With r2SCAN, we obtain for NdIrIn in No. 189 a mass density of 11.11 g/cm3, a signed distance to the hull of all other phases (positive above) of -6 meV/atom and a density of states at the Fermi energy of 0.76 per eV per atom.

With r2SCAN+rVV10, we obtain for NbS in No. 129 a magnetization M of 0.00 μB/atom.

With r2SCAN, we obtain for BeZn2P6 in No. 33 an average volume per atom of 18.6 Å³ per atom.

With r2SCANh, we obtain for Pt35SnS36 in No. 47 an average volume per atom of 18.7 Å³ per atom.

Calculations on a (110)-oriented surface of Al4As2S3 in No. 36 with r2SCAN+rVV10 yield an ionization potential (IP) of 6.34 eV.

With r2SCAN, we obtain for Nb9B2N8 in No. 187 a B0 of 325 GPa.

With r2SCAN, we obtain for ordered SrSmGa0.75Al0.25O4 in No. 2 (remark: 4f levels left out) a calculated band gap of 4.46 eV.

With r2SCAN, we obtain for La2Rh2Al in No. 15 a magnetization M of 0.00 μB/atom.

With r2SCAN, we obtain for Ru3Zn in No. 12 a mass density of 11.28 g/cm3, a signed distance to the hull of all other phases (positive above) of 62 meV/atom, an atomization energy per atom of 5.09 eV atom⁻¹ and a density of states at the Fermi energy of 0.64 per eV per atom.

With r2SCAN+rVV10, we obtain for Cd2Co(BF4)2F6 in P-3 an average volume per atom of 11.8 Å³ per atom.

Calculations on TiSn2O4 in No. 135 with r2SCAN yield a calculated band gap of 1.23 eV. As measured, TiSn2O4 (P42/mbc) has an optical gap of 1.5 eV (roughly, the onset of the photovoltage, at an unstated temperature, by surface photovoltage spectroscopy, on a powder).

With r2SCAN+rVV10, we obtain for GaAlS3 in No. 164 a sliding barrier ΔE_slide of 1.30 meV/Å^2 and a sliding energy barrier (higher value if there are two interlayer gaps) of 1.35 meV/Å^2.

Calculations on ZnIn2(P2S6)2 in No. 3 with HSE06 yield a calculated band gap of 2.61 eV.

With r2SCAN, we obtain for Na3Ga3SiSe8 in No. 125 a magnetization M of 0.00 μB/atom.

With r2SCAN, we obtain for Cr5Si in No. 65 a B0 of 95 GPa.

Calculations on Li2La8Si6O24(O2) in No. 147 with G0W0 from r2SCAN, before the exciton yield a calculated QP gap Eg (G₀W₀, no e–h interaction) of 5.86 eV.